First-principles data

| compound | symmetry | system | lab value | functional | remark | result |
|---|---|---|---|---|---|---|
| B19 MoIr | Pmma | - | - | GGA-PBEsol | - | lowest optical phonon at the zone centre (negative if imaginary) 111.1 cm⁻¹ |
| CoSi | No. 62 | +2.4% biaxial strain parallel to (001) | unstrained CoSi (P213): highest zone-centre phonon = 420 cm⁻¹ (single crystal, infrared reflectivity) | r²SCAN | without LO-TO splitting | top optical phonon 428 cm⁻¹ |
| MgCO$_{3}$ | No. 150 | uniaxial [0001] strain of -1% | MgCO3 (R-3c): thermal conductivity = 7.95 W/(m K) (polycrystal, 99% dense, 308 K, measured on a machined disk); unstrained MgCO3 (magnesite, R-3c): thermal conductivity = 5.83 W/(m K) (polycrystal, 298 K, average over crystal orientations) | r²SCAN | - | lowest optical phonon at the zone centre (negative if imaginary) 130.4 cm⁻¹; mean lattice thermal conductivity at 300 K 10.70 W/(m K); lattice thermal conductivity across the c axis at 300 K 11.31 W/(m K); lattice thermal conductivity along the c axis at 300 K 9.467 W/(m K); mean lattice thermal conductivity at 300 K with a single isotope of each element 10.83 W/(m K) |
| Ir$_{2}$CaSiGe | No. 107 | -1% biaxial strain parallel to (100) | - | r²SCAN | - | density of states within about 0.2 eV of the Fermi level 0.254 states/eV per atom; energy relative to the unstrained cell 2.905 meV/atom; mean in-plane stress, positive in tension -2.767 GPa |